Calculations on rock salt lead telluride (+1% (001) biaxial strain) with GFN1-xTB (tight binding) yield a volume of 30.8 Å^3/atom. When unstrained PbTe (Fm-3m) is measured, the volume is 33.36 Å³/atom (120 K, diffraction).
With r2SCAN, we obtain for NbMo3N4 [No. 123] a volume of 10.3 Å^3/atom.
Calculations on 3C-silicon carbide (uniaxial [001] strain of -3%) with PBEsol yield a volume of 10.3 Å^3/atom. Experimentally, unstrained SiC (F-43m) has a volume of 10.35 Å³/atom (diffraction).
Calculations on NaSbF6 (sodium hexafluoroantimonate) [No. 225] with LDA yield a volume of 17.3 Å^3/atom. In experiments on NaSbF6 (Fm-3m), the volume is 17.13 Å³/atom (diffraction).
With PET-OMAD-S (machine-learned potential), we obtain for TaZr2C2N [No. 164] a volume of 11.8 Å^3/atom.
Calculations on w-BN [P63mc] (at 3 GPa) with r2SCAN+D3(BJ) yield a volume of 5.8 Å^3/atom. In the lab, BN (F-43m) at ambient pressure shows a volume of 5.91 Å³/atom (diffraction).
Calculations on chalcopyrite NaPN2 [I-42d] (+3% biaxial strain in the (001) plane) with PBEsol yield a volume of 11.1 Å^3/atom. Measurements on unstrained NaPN2 (I-42d) find a volume of 10.78 Å³/atom (diffraction).
Calculations on ordered Hg0.5Mg0.5S [No. 156] with PBE+D4 yield a volume of 24.1 Å^3/atom.
With PBEsol, we obtain for SnAgMg [No. 216] a volume of 22.3 Å^3/atom.
With PET-OMAD-S (machine-learned potential), we obtain for zinc-blende ZnS [F-43m] a volume of 19.2 Å^3/atom. Experiment gives ZnS (F-43m) a volume of 19.09 Å³/atom (diffraction).
With PET-OMAD-S (machine-learned potential), we obtain for zircon-type hafnium silicate a volume of 10.7 Å^3/atom. Experiment gives it a volume of 10.73 Å³/atom (diffraction).
With PBE, we obtain for PbF2 [Fm-3m] a volume of 17.9 Å^3/atom. Experimentally, it has a volume of 17.46 Å³/atom (diffraction).
Calculations on antifluorite Li2S [Fm-3m] with PBE yield a volume of 15.5 Å^3/atom. In experiments on Li2S (Fm-3m), the volume is 15.62 Å³/atom (diffraction).
Calculations on ordered Sn0.5Ge0.5 [No. 164] with PBEsol yield a volume of 28.6 Å^3/atom.
Calculations on α-Ga2O3 [R-3c] (at 12 GPa) with PBE yield a volume of 9.8 Å^3/atom. In experiments on Ga2O3 (C2/m) at ambient pressure, the volume is 10.44 Å³/atom (273 K, diffraction).
With r2SCAN, we obtain for NaNCO [No. 160] (at p = 8 GPa) a volume of 11.5 Å^3/atom. Experimentally, NaNCO (R3m) at ambient pressure has a volume of 13.93 Å³/atom (diffraction).